First-principles data

1. Fe2CoAl [P4/mmm], +1.5% shear strain between [110] and [001]: EAM (force field) (remark: doubtful: it relaxed to a cell whose proportions differ from the given one's by over 8%) strain energy 0.793 meV atom⁻¹, shear stress 1.357 GPa
2. monoclinic Sn₄S₅Se₃ [Cm, No. 8], 54% unlike-species pairs, Cm ordering: PBE+D3 (remark: doubtful: it includes the strain energy of another functional's geometry) heat of formation -0.44 eV/atom
3. orthorhombic FeMnAg₂O₃ [P2₁2₁2₁, No. 19]: PBE+U largest single-site spin moment (m_max) 4.550 μ_B
4. hexagonal PdFe₂Mn [P6̄m2, No. 187]: DFT (PBE) (remark: doubtful) density 9.208 g/cc, mean nearest-neighbor separation 2.509 Å, lattice constant a 2.608 Å, length of lattice vector c 8.359 Å, mean distance between the palladium site and the 12 closest atoms 2.643 Å
5. monoclinic rubidium bichromate [C2/c, No. 15]: DFT (LDA) (remark: doubtful) average electron effective mass 5.99 m_e
6. SiO2 [C2]: non-SCC DFTB (tight binding) cell volume per atom 16.2 Å³ per atom [measured: SiO2 (P3221): volume = 12.56 Å³/atom (298 K, diffraction)]
7. Rb4MnPd3F12 [Cmmm]: DFT (r2SCAN) magnetic moment 0.26 μB per atom
8. tetragonal AlInP₂ [P4̄m2, No. 115], -3% uniaxial strain parallel to [001]: DFT (PBEsol) mean transverse strain ε_trans 1.071 %
9. Cu2SbBr [P3m1]: PBE+D3(BJ) heat of formation 0.04 eV/atom
10. orthorhombic TaV₄RuO₁₂ [Cmmm, No. 65]: DFT (PBE) cell volume per atom 10.4 Å³ per atom
11. BaLiTeF [P4/nmm], -0.8% biaxial strain in the (110) plane: PW91 computed minimum direct band gap 2.658 eV
12. cubic BiAlO₃: vdW-DF cell volume per atom 11.3 Å³ per atom
13. BiVO4 [P4/nbm], +1.6% uniaxial strain along [100]: DFT (PBEsol) strain energy 1.063 meV atom⁻¹, stress along the uniaxial loading direction (positive for tension) 1.706 GPa
14. wurtzite SiGe [P6₃mc, No. 186]: DFT (r2SCAN) (remark: doubtful: it includes the strain energy of another functional's geometry) heat of formation 0.04 eV/atom
15. trigonal silicon(IV) selenide [P3₁21, No. 152], ε_biax = -1% in the (0001) plane: PET-OMat-S+D3(BJ) (machine-learned potential) cell volume per atom 24.1 Å³ per atom [measured: unstrained SiSe2 (Ibam): volume = 28.28 Å³/atom (diffraction)]
16. diamond cubic elemental tin: DFT (PBEsol) (remark: without LO-TO splitting) highest Γ-point phonon frequency 185 cm^-1 [measured: Sn (diamond cubic (alpha-Sn), Fd-3m): highest zone-centre phonon = 198 cm⁻¹ (film, 300 K, Raman spectroscopy)]
17. rhombohedral Sn₃SiO₈ [R3̄, No. 148]: revPBE average electron effective mass 0.18 m_e
18. FeCrSiGe [P21]: MACE-MPA-0 (machine-learned potential) cell volume per atom 12.5 Å³ per atom
19. HfZrVN3 [P3m1]: SevenNet-l3i5 (machine-learned potential) Hill shear modulus 94.62 GPa, Young's modulus E in the Hill approximation 249.1 GPa, second-order elastic constant C11 359.3 GPa, second-order elastic constant C12 177.8 GPa, second-order elastic constant C13 162.8 GPa, second-order elastic constant C33 314.1 GPa
20. hexagonal NbTaN₂ [P6̄m2, No. 187]: DFT (PBE) N(E) within ~0.2 eV of E_F 0.196 states/eV per atom, Fermi velocity averaged over the Fermi surface 4.430 10⁵ m/s
21. orthorhombic TiZr₂HfN₄ [Pmm2, No. 25], ε_biax = -2% in the (001) plane: DFT (r2SCAN) N(E) within ~0.2 eV of E_F 0.248 states/eV per atom, strain energy 17.95 meV atom⁻¹, average in-plane stress (σ_xx + σ_yy)/2 (tensile > 0) -12.90 GPa
22. thortveitite-type indium digermanate [C2/m, No. 12], +2% [010] uniaxial strain, lateral dimensions fixed: DFT (PBEsol) (remark: without LO-TO splitting) highest Γ-point phonon frequency 966 cm^-1
23. CdZnSe2 [R3m]: PET-OMAD-S+D3(BJ) (machine-learned potential) frequency of the lowest Γ-point optical mode (negative values denote imaginary frequencies) 37.97 cm^-1
24. GeSSe, freestanding sheet: PET-MAD-S 1.6 (machine-learned potential) frequency of the lowest Γ-point optical mode (negative values denote imaginary frequencies) 90.96 cm^-1